First-principles data

formula	symmetry	case	method	remark	result	experiment
TaTi2SnSe8	P2/m	at 2 GPa	PBE+D3(BJ)	-	V/N 21.4 Å³/atom	-
B2 MgAu	Pm-3m, cubic	-	DFT-PBE	-	ΔEf -0.62 eV per atom	-
Li3NbS4	P-43m	on the lattice of Li3CrS4	DFT-r2SCAN	-	bulk modulus 16 GPa	-
PdPtI4	Pc, monoclinic	-	DFT (LDA)	-	lowest zone-center optical phonon frequency (negative if imaginary) 40.93 1/cm	-
hexagonal WO3	P6/mmm, hexagonal	+2% [1-100] uniaxial strain	DFT-PBEsol	-	a 7.511 angstrom; unit cell dimension c 3.805 angstrom; D_calc 6.289 g cm⁻³; average nearest-neighbour interatomic distance 1.910 angstrom; minimum first-shell coordination distance d_min of O 1.901 angstrom; largest O–ligand distance in the first coordination shell 1.929 angstrom	unstrained WO3 (P21/c): density 7.16 g/cm³ (specific gravity); unstrained WO3 (P6/mmm): a = 7.298, c = 3.899 Å (diffraction)
TiSSe	-	sheet, on the lattice of MoSSe	DFT-PBE	doubtful	work function φ 5.04 eV	-
PdSe	P42/m	-	optB86b-vdW	-	DOS within ~0.4 eV of EF 0.214 states/eV per atom	-
TiSn3S4Se4	P3m1, trigonal	-1% [0001] uniaxial strain	PBE+D3(BJ)	-	a 3.684 angstrom; unit cell dimension c 23.37 angstrom; D_calc 5.128 g cm⁻³; average nearest-neighbour interatomic distance 2.599 angstrom; minimum first-shell coordination distance d_min of Sn 2.582 angstrom; largest Sn–ligand distance in the first coordination shell 2.687 angstrom	-
bct Si	I4/mmm, tetragonal	-	DFT-r2SCAN	without LO-TO splitting	top zone-centre optical mode 541 1/cm	Si (diamond, Fd-3m): highest zone-centre phonon 520.2 cm⁻¹ (single crystal, 298 K, Raman scattering)
HgTe	P3221, trigonal	(0001)-plane biaxial strain: +0.75%	PET-MAD-S 1.6 (machine-learned potential)	without LO-TO splitting	top zone-centre optical mode 181 1/cm	HgTe (zinc blende, F-43m): highest zone-centre phonon 116 cm⁻¹ (film, 1.5 K, resonant Raman scattering)
HgMgSeTe	P4/mmm, tetragonal	-	PET-OMat-S (machine-learned potential)	-	bulk modulus 51 GPa	-
SrFe2B2O7	R32	-	PBE+U	-	ΔEf -2.50 eV per atom	-
Li2CdGe	P-6m2, hexagonal	-	DFT-r2SCAN	-	calculated VBM–CBM gap 0.00 eV	-
Zn2Mn2N	Cmmm, orthorhombic	-	PET-OMat-S (machine-learned potential)	doubtful: it relaxed to a cell whose proportions differ from the given one's by over 8%	ΔEf 0.29 eV per atom	-
Li4AsH	I41/a, tetragonal	-1.5% [001] uniaxial strain	r2SCAN+D3(BJ)-ATM	-	V/N 14.6 Å³/atom	-
Mg2SSe	P-4m2, tetragonal	uniaxial ε_[110] = +1%, ε⊥ = 0	DFT-PBEsol	-	static dielectric constant 7.0	-